Calculated properties

Compound; Symmetry; Case; Functional; Result; experiment
ZrPd14Au; P4/mmm; -; r²SCAN; "lattice parameter a 5.590 angstrom; cell parameter along the c axis 7.862 angstrom"; -
Ca3SiO; Imma; S substituting for O, 25% S; HSE; "lattice parameter a 6.879 angstrom; b-axis length 9.691 angstrom; cell parameter along the c axis 6.811 angstrom; average of the 6 shortest interatomic distances from the doping site 2.646 angstrom; lattice volume change on a per-atom basis 9.021 %"; -
As2Se3; C2/m; -; r2SCAN+D3(BJ); "lattice parameter a 13.67 angstrom; b-axis length 3.727 angstrom; cell parameter along the c axis 9.494 angstrom"; a = 13.37, b = 3.73, c = 9.31 Å (powder, diffraction, on the paper's own axes)
RhPt6Au; P4/mmm; -; r²SCAN; "lattice parameter a 3.955 angstrom; cell parameter along the c axis 7.876 angstrom"; -